First-principles data

Ru$_{2}$CoNiSi$_{8}$ (C2/m) (+2% biaxial strain in the (001) plane, other dimensions held) was studied in GGA-PBE, where its average nearest-neighbor distance ⟨d$_{NN}$⟩ equals 2.363 Å, its distance from silicon to the closest atom in its first coordination shell equals 2.236 Å and its maximum first-shell Si–neighbour separation r$_{max}$ equals 2.950 Å.

Within GGA-PBEsol, Be$_{3}$MnAu$_{3}$Cd (R3) is found to have a ρ of 11.79 g/cm^3, an average nearest-neighbor distance ⟨d$_{NN}$⟩ of 2.436 Å, a lattice constant a of 7.091 Å, a length of lattice vector c of 7.624 Å and an average distance from the Cd site to its 10 nearest neighbors of 2.728 Å.

InAlO$_{3}$ (R3) was studied in r²SCAN (remark: doubtful: it includes the strain energy of another functional's geometry), where its E$_{f}$ equals -2.47 eV per atom.

Within MACE-MPA-0 (machine-learned potential), Co$_{2}$CuNi (Cmmm) is found to have a cell volume per atom of 11.2 Å3/atom.

Within GGA-PBEsol, Mg$_{3}$PAs (Pmm2) (+3% biaxial strain in the (001) plane, other dimensions held) (remark: doubtful) is found to have an orientationally averaged electronic relative permittivity ε$_{r}$,∞ of 8.472.

Within GGA-PBEsol, Sc$_{5}$GaN$_{6}$ (C2/m) (remark: doubtful: the gap is so narrow that the bands may be inverted) is found to have a CBM effective mass of 0.25 m0.

Within MACE-MPA-0+D3(BJ) (machine-learned potential), AlIn2GaO6 (R3) is found to have a bulk modulus B$_{0}$ of 189 GPa.

BiCrO2F2 (C2/c) was studied in r²SCAN, where its maximum spin magnetic moment on a single atom equals 2.830 Bohr magnetons.

AuHg$_{3}$ (Pm-3m) was studied in GGA-PBEsol, where its cell volume per atom equals 20.6 Å3/atom.

Ge$_{7}$C (R3) was studied in SevenNet-l3i5 (machine-learned potential), where its Voigt–Reuss–Hill shear modulus equals 14.49 GPa, its E$_{Hill}$ equals 39.61 GPa, its elastic constant C$_{11}$ equals 72.91 GPa, its elastic constant C$_{12}$ equals 44.51 GPa, its elastic constant C$_{13}$ equals 37.55 GPa and its elastic constant C$_{33}$ equals 62.59 GPa.

As measured, unstrained SiC (F-43m) has a volume of 10.35 Å³/atom (diffraction). zinc-blende carborundum (+2.4% uniaxial strain along [001]) was studied in WC, where its cell volume per atom equals 10.5 Å3/atom.

Measurements on CdS (P63mc) find a band gap of 2.4 eV (bulk). CdS (R3m) was studied in PBE+D3(BJ), where its computed lowest direct band-gap energy E$_{dir}$ equals 1.316 eV.

Within GGA-PBE, ordered Ga$_{0.25}$Sc$_{0.75}$N (Imma) is found to have a ΔE vs. P4/mmm order of 0.572 meV per atom.

As measured, Sb2Te3 (R-3m) has a volume of 31.24 Å³/atom (diffraction). Within PET-MAD-S 1.6+D3(BJ) (machine-learned potential), diantimony tritelluride (Sb$_{2}$Te$_{3}$) (R-3m) is found to have a cell volume per atom of 32.9 Å3/atom.

Within r²SCAN, ordered MnS$_{0.5}$Se$_{0.5}$ (P-6m2) (at 20 GPa) is found to have a total magnetic moment per atom of 0.00 μ_B/atom.

Within GGA-PBE, TiTaSi$_{2}$ (R-3m) (+1% biaxial strain in the (0001) plane) is found to have a cell volume per atom of 16.8 Å3/atom.

Ca$_{3}$BiPO$_{7}$ (I4mm) was studied in MACE-MPA-0 (machine-learned potential), where its cell volume per atom equals 14.5 Å3/atom.

Within GGA-PBEsol, wurtzite AlN (P63mc) (on the lattice of GaN) is found to have an average nearest-neighbor distance ⟨d$_{NN}$⟩ of 1.942 Å and an average distance from the Al site to its 4 nearest neighbors of 1.948 Å.

Within LDA+U, LaCoO$_{2}$S (Pmm2) is found to have a total magnetic moment per atom of 0.42 μ_B/atom.

Within GGA-PBE, PtP$_{2}$SnSe$_{6}$ (C2) is found to have a directionally averaged hole effective mass (harmonic mean) of 1.891 m0.

An atomically thin sheet of ferrous chromate (FeCrO$_{4}$) (-3% uniaxial strain in its plane, at right angles to a shortest lattice vector) was studied in GGA-PBEsol, where its lateral strain ε$_{lat}$ (in-plane) equals 1.691 %.

tetragonal CuMnAs was studied in MACE-MPA-0 (machine-learned potential), where its cell volume per atom equals 14.7 Å3/atom.

Within GGA-PBE, Sr$_{4}$CuCoN$_{4}$ (C2/m) (remark: doubtful: the gap is so narrow that the bands may be crossed or inverted) is found to have a computed lowest direct band-gap energy E$_{dir}$ of 0.165 eV.

Within GGA-PBEsol, Na$_{6}$AsPO$_{8}$ (P23) (remark: doubtful) is found to have a directionally averaged hole effective mass (harmonic mean) of 4.800 m0.